EAM (force field) run on L12 AlCo3, biaxially strained by +1.5% in the (001) plane finished: ΔE vs. the undeformed cell = 3.800 meV per atom, average of the two in-plane principal stresses (tension taken as positive) = 3.768 GPa
HSE06@PBE run on tetragonal ZnGaAlS4 (I-4), biaxially strained by +2.4% in the (001) plane finished: theoretical band-gap energy = 3.8 eV
DFT-PBEsol run on rhombohedral Cd7SSe5Te (R3m) finished: E_form = -0.4 eV atom⁻¹
DFT-r2SCAN run on trigonal Co3CuInBi (P3m1) finished: net magnetization = 0.6 μB per atom
PET-OMat-S (machine-learned potential) run on VPd4Au3 (Fmmm) finished: volume per atom = 16 A^3/atom
r²SCAN+rVV10 run on trigonal ordered Hf0.8Zr0.2SeTe (P3m1) finished: volume per atom = 28 A^3/atom
DFT-r2SCAN run on monoclinic Rb4RuO4 (C2/m) finished: volume per atom = 21 A^3/atom
r²SCAN+rVV10 run on rhombohedral Sc2Ge3S3Te3 (R3m) finished: density of electronic states g(E) within roughly 0.4 eV on either side of the Fermi level = 0.243 states/eV per atom
EAM (force field) run on tetragonal Pd5Cu4 (I4/mmm), biaxially strained by -2% in the (100) plane finished: ΔE vs. the undeformed cell = 7.548 meV per atom, average of the two in-plane principal stresses (tension taken as positive) = -4.393 GPa
DFT-PBEsol run on hexagonal BaCo3Ni2 (P6/mmm) finished: density of electronic states g(E) within roughly 0.2 eV on either side of the Fermi level = 1.422 states/eV per atom, electron spin polarization in an energy window around EF = -83.55 %, Hill shear modulus = 33.26 GPa, Young's modulus E in the Hill approximation = 91.53 GPa, C11 = 145.5 GPa, C12 = 107.8 GPa
HSE06+D3(BJ) run on monoclinic C2H4P4 (Cc) finished: theoretical band-gap energy = 1.8 eV
modified Tersoff (force field) run on Si (Ia-3), +1.2% uniaxial strain along [001] finished: volume per atom = 18 A^3/atom; vs observed: unstrained Si (Ia-3): volume = 18.26 Å³/atom (diffraction)
DFT-r2SCAN run on TaMoRh8 (Cmmm) finished: theoretical band-gap energy = 0.0 eV
DFT-HSE06 run on wurtzstannite Cu2ZnSnS4, biaxially strained by -1.2% in the (010) plane finished: largest Cu–ligand distance in the first coordination shell = 2.338 Å, lattice strain perpendicular to the (010) planes = 1.020 %
DFT-HSE06 run on trigonal Mg5ZnSe3Te3 (P3m1), biaxially strained by -1.5% in the (11-20) plane finished: theoretical band-gap energy = 2.5 eV
rSCAN run on tetragonal Co3Sn2Sb (P4/mmm) finished: net magnetization = 0.6 μB per atom
DFT-r2SCAN run on Ni7Ge (P-6m2), +2.4% biaxial strain in the (0001) plane (remark: doubtful) finished: volume per atom = 11 A^3/atom
PET-OMat-S (machine-learned potential) run on beta-NiMn, -2% [001] uniaxial strain finished: ΔE vs. the undeformed cell = 0.836 meV per atom, uniaxial stress σ (positive in tension) = -1.198 GPa
TM run on orthorhombic CuAsS (Pbcn) (remark: doubtful: it includes the strain energy of another functional's geometry) finished: E_form = -0.1 eV atom⁻¹; vs observed: CuAsS (Pnma): formation enthalpy = -64.3 kJ/mol (at 298 K, by electromotive force measurements)
SCAN run on cubic Ir7Sn (Fm-3m) (remark: doubtful) finished: density of electronic states g(E) within roughly 0.2 eV on either side of the Fermi level = 0.688 states/eV per atom
DFT-r2SCAN run on rhombohedral Ti2Co3Cu (R-3m) (remark: doubtful) finished: bulk elastic modulus = 163 GPa
DFT-PBEsol run on monoclinic LaInCu2Te4 (P2/m) finished: reflectance (589 nm) = 40.28 %, real refractive index (589 nm) = 3.994, k (589 nm) = 1.345, real refractive index (193 nm) = 1.344, k (193 nm) = 2.044
BEEF-vdW run on hexagonal Hf6VSb2 (P-62m) finished: volume per atom = 21 A^3/atom
DFT-PBEsol run on orthorhombic YLuFe2In4 (Amm2) finished: volume per atom = 20 A^3/atom
DFT-r2SCAN run on orthorhombic V6MnCo (Cmmm), biaxially strained by +1.5% in the (010) plane finished: density of electronic states g(E) within roughly 0.4 eV on either side of the Fermi level = 0.888 states/eV per atom, ΔE vs. the undeformed cell = 7.626 meV per atom, average of the two in-plane principal stresses (tension taken as positive) = 6.321 GPa
PET-OMat-S+D3(BJ) (machine-learned potential) run on monoclinic C12H12O4 (C2/m), 1.5 GPa finished: wavenumber of the lowest-lying optical phonon at the Brillouin zone centre (negative if imaginary) = 42.89 cm⁻¹
DFT-r2SCAN run on ZrNb4N5 (C2/m) finished: volume per atom = 11 A^3/atom
WC run on orthorhombic Pb3ZnSe2Te2 (Pmm2) (remark: doubtful) finished: directionally averaged hole effective mass (harmonic mean) = 0.173 m₀
DFT-PBEsol run on orthorhombic Bi2WO6 (Aea2), biaxially strained by -3% in the (001) plane finished: directionally averaged hole effective mass (harmonic mean) = 2.864 m₀, ΔE vs. the undeformed cell = 15.29 meV per atom, average of the two in-plane principal stresses (tension taken as positive) = -6.185 GPa
DFT-PBEsol run on KH2PO3Te (Cm) finished: volume per atom = 16 A^3/atom
DFT-PBEsol run on stannite-type Cu2ZnSiTe4 finished: theoretical band-gap energy = 0.2 eV; vs observed: band gap = 1.47 eV (tetragonal)
DFT-r2SCAN run on orthorhombic Au12Bi3Sb (Fmm2) finished: E_form = 0.1 eV atom⁻¹